Simulation summary

Formula; Symmetry; System; Method; Result; experiment
BaBeBP₂; Pmc2₁, no. 26; -; r2SCAN; "mass density 3.24 g/cc; ΔE vs. competing phases 265 meV atom⁻¹; cohesive energy per atom 4.30 eV atom⁻¹; D(E_F) 0.34 per eV per atom"; -
LaRu₄Bi₁₂; Im3̄, no. 204; -; a learned potential, at 300 K with vibrations, on a structure that the potential relaxed and DFT didn't; mean atomic volume at T = 300 K from a machine-learned force field with lattice vibrations 26.63 A^3/atom; -
HfRe2O9; P-4m2; -; r2SCAN; static relative permittivity 9.7; -
CaSiH; Cmcm, no. 63; -; r²SCAN+rVV10; "lowest principal plasma energy 3.40 eV; solar absorptance α_s (flat surface) 61 %; localized surface plasmon resonance quality factor −ε_1/ε_2 at 633 nm 0.00; 633 nm reflectivity 13 %"; -
La₃GaO; Pm3̄m, no. 221; -; PBEsol; heat of formation -1.43 eV atom⁻¹; -
Hg3ZrTe2Br6; P21/c; -; r²SCAN+rVV10; net magnetic moment μ 0.00 Bohr magnetons per atom; -
LaNiBN; P4/nmm, no. 129; -; r2SCAN; V/N 13.0 A^3/atom; volume 13.29 Å³/atom (diffraction)
Rb₂PbGeBr₆; P2₁, no. 4; -; HSE06; computed bandgap energy 2.84 eV; -
Ba₂HfSbO₆; R3m, no. 160; gap: G0W0, wavelength: 589, thickness: 500; an independent-particle absorption spectrum (r²SCAN, shifted to G0W0's gap); "computed blueshift of the optical absorption onset from the electronic band gap 0.04 eV; refractive index at a wavelength of 589 nm 2.13; birefringence at 589 nm 0.029"; -
ZrBCl; P-3m1; -; optB86b-vdW; heat of formation -1.50 eV atom⁻¹; -
RbKTeSe₂; Cmc2₁, no. 36; start: r²SCAN; GW (G₀W₀@r²SCAN); computed bandgap energy 1.93 eV; -
NaLi₂P₂; I4/mmm, no. 139; -; linear response in PBEsol; electron-phonon coupling constant 0.28; -
NaMnIO₆; P312, no. 149; -; r²SCAN+U; "electron density-of-states effective mass 0.73 m_0; smallest splitting between the lowest and next conduction bands near the conduction band minimum 1.17 eV; lightest principal electron mass 0.72 m_0; maximum directional electron effective mass 3.65 m_0; energy of the next band above the CBM at the same k-point, relative to the CBM 1.28 eV; hole density-of-states effective mass 5.68 m_0"; -
Nb₂SnB; P6₃/mmc, no. 194; -; r2SCAN; net magnetic moment μ 0.00 Bohr magnetons per atom; -
LiRaBr₃; I4/mcm, no. 140; -; r²SCAN+rVV10; "lowest optical phonon frequency ω_opt(Γ) 14 cm^-1; highest Γ-point phonon frequency including LO–TO splitting 310 cm^-1; mean infrared-active phonon frequency 61 cm^-1"; -
HfGa2; Imma; -; r2SCAN; heat of formation -0.49 eV atom⁻¹; -
LiBa₂CuTe₄; P4̄m2, no. 115; -; r²SCAN+rVV10; net magnetic moment μ 0.00 Bohr magnetons per atom; -
Cd₃PI₃; Pm, no. 6; -; r²SCAN+rVV10; net magnetic moment μ 0.00 Bohr magnetons per atom; -
W₂Ru₂Al₁₁; P1̄, no. 2; -; PBE; heat of formation -0.34 eV atom⁻¹; -
CaLu₃Pd₄; Im3̄m, no. 229; wavelength: 633, thickness: 10; PBEsol; "C* value in CIELAB colour space 21; solar absorptance α_s (flat surface) 35 %; T_vis (daylight, 10 nm thick film) 54 %; spectral bandwidth of optical hyperbolicity 0.00 eV; polarization contrast in reflectance at 633 nm 0 points; mean absorption cross section per unit volume of a small sphere in water at wavelengths from 400 to 700 nm 35.5 μm² per μm³"; -
BiCuHgS₃; R3m, no. 160; -; r²SCAN+rVV10; ΔE vs. competing phases 68 meV atom⁻¹; -
BaB₂O₃F₂; P321, no. 150; -; r2SCAN; static relative permittivity 18.5; -
HgMo3Te2Se4; P-6m2; -; r²SCAN+rVV10; computed bandgap energy 0.97 eV; -
NaInTe₂; I4/mcm, no. 140; -; derived from G₀W₀@r²SCAN; one-shot GW band gap 1.68 eV; -
CdCrO₄; Cmcm, no. 63; -; the Bethe-Salpeter equation (on r²SCAN's bands); "BSE binding energy of the lowest singlet exciton 1.249 eV; energy separation from S_1 to the first bright excitonic state 316 meV; energy of the first non-dark singlet exciton relative to the lowest singlet 0.000 meV; total oscillator strength of the first bright excitonic transition 0.39 per nm³; f_osc (first bright exciton, optimal polarization) 1.2 per nm³; singlet–triplet exchange splitting of the lowest exciton 459.3 meV"; -
Sr2BiVO6; Cmc21; -; r2SCAN; "electron density-of-states effective mass 21.19 m_0; lightest principal electron mass 6.18 m_0; maximum directional electron effective mass 35.92 m_0; energy of the next band above the CBM at the same k-point, relative to the CBM 0.04 eV; hole density-of-states effective mass 7.56 m_0; hole effective mass in the lightest direction 1.81 m_0"; -
BaSr₃H₄I₄; P4mm, no. 99; -; r²SCAN+rVV10; computed bandgap energy 3.45 eV; -
Hf5Ge3C; P63/mcm; -; PBEsol, quasi-harmonic to first order; "α_L (directional mean, 300 K, PBEsol) 7.8 ppm/°C; average linear thermal expansion coefficient from 300 to 1000 K calculated with PBEsol 8.2 ppm/°C; GGA-PBEsol mean Grüneisen coefficient at 300 K 1.56; (∂P/∂T)_V at 300 K from PBEsol 3.57 MPa/K"; -
BaCaTe₂S₆; R3, no. 146; -; r²SCAN, static, by perturbation theory; "powder average of the second-order non-linear coefficient d at zero frequency 92.15 pm/V; maximum co-polarised NLO coefficient d in the static limit 119.34 pm/V"; -
NaCuHfSe₃; Cmcm, no. 63; -; r2SCAN; r2SCAN electronic dielectric constant 8.75; -
K2MgSe2; Ibam; -; r²SCAN, of the electrons alone, at long wavelengths; "birefringence 0.074; RI 1.877"; -
Ba₂PbO₃; P2, no. 3; -; r²SCAN+rVV10; V/N 20.1 A^3/atom; -